When CuInF$_4$ (C2/m, monoclinic) (-0.8% isotropic strain within the (001) plane) is calculated with PET-OMat-S+D3(BJ) (machine-learned potential), the lowest optical-branch frequency at the BZ center (negative for an imaginary mode) is -28.88 1/cm. When BaMgC$_2$O$_6$ (R$\bar{3}$m, rhombohedral) (+0.75% isotropic strain within the (10$\bar{1}$0) plane) is calculated with PBE, the computed lowest direct bandgap is 4.142 eV. When fluorite hafnium oxide (at 16 GPa) is calculated with PBE, the computed electronic band gap is 3.9 eV. Measurements on HfO2 (monoclinic, P21/c) at ambient pressure find a band gap of 5.7 eV. When K$_2$Ag$_2$SeTe (P4mm, tetragonal) (-1% isotropic strain within the (001) plane) is calculated with HSE06, the computed lowest direct bandgap is 1.232 eV. We ran SevenNet-0 (machine-learned potential) on an ultrathin sheet of cadmium chloride (biaxial strain ε$_∥$ = +1.6%) and found that its strain-induced change in total energy is 2.525 meV atom⁻¹ and its average in-plane stress (tensile positive) is 0.551 N/m. We ran PBEsol on CrTi$_4$NbN$_6$ (P$\bar{3}$m1, trigonal) (+0.5% [0001] uniaxial strain) and found that its unit-cell edge length a is 2.983 Å, its c lattice constant is 14.59 Å, its crystallographic density D$_x$ is 6.208 g/cm3, its average distance from each atom to its closest neighbor is 2.094 Å, its distance from chromium to the closest atom in its first coordination shell is 2.051 Å and its largest Cr–ligand distance in the first coordination shell is 2.051 Å. We ran PBEsol on Hf8CN3 (C222) (at 4 GPa) and found that its near-Fermi-level density of states (DOS, window half-width ≈ 0.4 eV) is 0.404 states/eV per atom. When NbRu2Al (Fm-3m) is calculated with PBEsol, the average volume per atom is 14 Å³/atom. Experimentally, it has a volume of 14.43 Å³/atom (diffraction). When CaMg$_2$As$_2$ (P$\bar{3}$m1, trigonal) (+0.8% isotropic strain within the (0001) plane) is calculated with PBE+D4, the computed electronic band gap is 1.4 eV. We ran PBEsol on ordered Mg$_{0.5}$Zn$_{0.5}$Te (R3m, rhombohedral) and found that its computed electronic band gap is 1.3 eV. When RbCuMnS$_2$ (I$\bar{4}$m2, tetragonal) (ε$_{biax}$ = +1% in the (100) plane, all other strains zero) is calculated with PBEsol, the directionally averaged hole effective mass (harmonic mean) is 1.083 m_e, the maximum local spin moment is 3.631 μ_B, the strain-induced change in total energy is 1.013 meV atom⁻¹ and the average in-plane stress (tensile positive) is 0.923 GPa. We ran PBE on Hf5C5O2 (C2/m) (on the lattice of Hf5N5O2) and found that its near-Fermi-level density of states (DOS, window half-width ≈ 0.4 eV) is 0.219 states/eV per atom. When vacancy-ordered double perovskite potassium hexabromoselenate is calculated with revPBE, the computed lowest direct bandgap is 2.114 eV. We ran PBE on Sr2LaRuO6 (R-3) (+1.5% biaxial strain in the (11-20) plane) (remark: doubtful) and found that its CBM effective mass is 0.83 m_e. When Gd$_2$SeP (R$\bar{3}$m, rhombohedral) (+1.5% isotropic strain within the (0001) plane) is calculated with PET-OMat-S (machine-learned potential), the average volume per atom is 25 Å³/atom. We ran r2SCAN on CuIn$_2$SnO$_6$ (P$\bar{6}$m2, hexagonal) (at 5 GPa) and found that its net magnetic moment μ is 0.1 μ_B/atom. We ran PBEsol on Zr$_3$CN (R3c, rhombohedral) and found that its near-Fermi-level density of states (DOS, window half-width ≈ 0.2 eV) is 0.777 states/eV per atom. When MgAgSb (F-43m) (+1.2% biaxial strain in the (001) plane) is calculated with MACE-MPA-0 (machine-learned potential), the average volume per atom is 24 Å³/atom. Experimentally, unstrained MgAgSb (I-4c2) has a volume of 22.27 Å³/atom (diffraction). We ran PBEsol on strontium orthoplumbate (Pbam, orthorhombic) (+0.75% [100] uniaxial strain) and found that its strain-induced change in total energy is 0.340 meV atom⁻¹ and its uniaxial stress (tension positive) is 1.076 GPa. We ran PET-OMat-S (machine-learned potential) on TaNiGeSi (Pmn2$_1$, orthorhombic) and found that its ΔE$_f$ is -0.2 eV atom⁻¹. When As$_8$Se$_9$ (R$\bar{3}$m, rhombohedral) is calculated with PBE+D3(BJ), the average volume per atom is 22 Å³/atom. When ordered Ga$_2$S$_{1.5}$Te$_{1.5}$ (Immm, orthorhombic) is calculated with PBE, the average volume per atom is 23 Å³/atom. When GeZr$_2$TiO$_8$ (I$\bar{4}$, tetragonal) (in the HfZr$_2$TiO$_8$ lattice) is calculated with PBEsol, the CBM effective mass is 2.38 m_e. When FeNi$_2$O$_4$ (Fd$\bar{3}$m, cubic) is calculated with MS2 (remark: doubtful), the near-Fermi-level density of states (DOS, window half-width ≈ 0.4 eV) is 0.733 states/eV per atom. When niobium pentoxide (Cm, monoclinic) is calculated with r2SCAN+rVV10, the CBM effective mass is 2.76 m_e. Experiment gives Nb2O5 (α) an electron mass of 4 m_e (oxygen-deficient, n-type, Seebeck effect). When TaNbSe$_2$Te$_2$ (P3m1, trigonal) is calculated with rev-vdW-DF2, the average volume per atom is 25 Å³/atom. When BiSeI (Pnma) is calculated with r2SCAN+rVV10, the directionally averaged hole effective mass (harmonic mean) is 0.746 m_e. We ran PBE+D3(BJ) on hexagonal cadmium selenide (-1.6% isotropic strain within the (11$\bar{2}$0) plane) (remark: without LO-TO splitting) and found that its ω$_{max}$(Γ) is 191 1/cm. We ran r2SCAN on a sheet of GeS and found that its electron affinity χ is 3.3 eV. When cubic cesium lead fluoride (Pm$\bar{3}$m, cubic) is calculated with r2SCAN, the ΔE$_f$ is -2.7 eV atom⁻¹. We ran PBE on Sc$_5$AlN$_6$ (C2/m, monoclinic) (-0.5% [100] uniaxial strain) (remark: doubtful: the gap is so narrow that the bands may be inverted) and found that its CBM effective mass is 0.22 m_e. When tetragonal Sr2FeSnO6 (P4/mmm, No. 123) is calculated with r2SCAN (remark: doubtful: it includes the strain energy of another functional's geometry), the ΔE$_f$ is -2.4 eV atom⁻¹.